Calculated properties

Crystal & Space group & Method & Remark & Result & experiment \\
\hline
BaNa$_{2}$P$_{2}$Rb$_{2}$ & #11 & r2SCAN+rVV10 & - & average volume per atom 30.3 Å³/atom & - \\
BrCl$_{3}$InTl$_{3}$ & #160 & r2SCAN+rVV10 & - & density 6.75 g cm⁻³; E$_{hull}$ (compound itself excluded from the hull) 28 meV/atom; cohesive energy E$_{c}$ 2.97 eV per atom & - \\
cubic antiperovskite AsMg$_{3}$N & - & HSE06 & - & theoretical smallest valence-to-conduction band separation at the same k-point 2.31 eV; density 3.62 g cm⁻³ & - \\
KGa2Ge2 & I4/mmm & isotropic Eliashberg theory in PBEsol & - & superconducting critical temperature T$_{c}$ from the isotropic Eliashberg equations 0.5 K & - \\
Ge$_{2}$K$_{2}$O$_{7}$Si$_{2}$ & #164 & r²SCAN & - & magnetic moment per atom 0.00 Bohr magnetons per atom & - \\
BaZn2 & Imma & PBE & - & density 5.58 g cm⁻³; E$_{hull}$ (compound itself excluded from the hull) -3 meV/atom; cohesive energy E$_{c}$ 1.57 eV per atom; total DOS at the Fermi energy 0.58 per eV per atom & - \\
H$_{2}$Li$_{2}$Pd$_{3}$Pt & #123 & PBEsol & - & average volume per atom 10.7 Å³/atom & - \\
NbO$_{10}$P$_{3}$ & #4 & r2SCAN, of the electrons alone, at long wavelengths & - & refractive index 1.643; birefringence 0.047 & - \\
AgInTe$_{2}$ (silver indium telluride) & #26 & PBE & - & average volume per atom 35.0 Å³/atom & AgInTe2 (I-42d): volume = 33.02 Å³/atom (diffraction) \\
AgAuRa & #187 & r²SCAN & - & density 9.57 g cm⁻³; E$_{hull}$ (compound itself excluded from the hull) -9 meV/atom; cohesive energy E$_{c}$ 3.10 eV per atom; total DOS at the Fermi energy 0.29 per eV per atom & - \\
AsPdSb & #198 & r²SCAN & - & magnetic moment per atom 0.00 Bohr magnetons per atom & - \\
LiPd & #187 & r²SCAN & - & electrical resistivity of a square nanowire 8 nm wide at 300 K (r2SCAN) 7.8 μΩ·cm & - \\
YB$_{6}$ (yttrium hexaboride) & #221 & r²SCAN & - & formation energy per atom -0.46 eV per atom & - \\
HfSbTe & P4/nmm & r2SCAN+D4 & - & magnetic moment per atom 0.00 Bohr magnetons per atom & - \\
Li$_{2}$O$_{11}$Si$_{5}$ & #5 & r2SCAN+rVV10 & - & density 2.28 g cm⁻³; cohesive energy E$_{c}$ 6.19 eV per atom & - \\
BaHgI$_{2}$ & #225 & r2SCAN+rVV10 & without LO-TO splitting & highest phonon wavenumber at q = 0 (without LO–TO splitting) 84 1/cm & - \\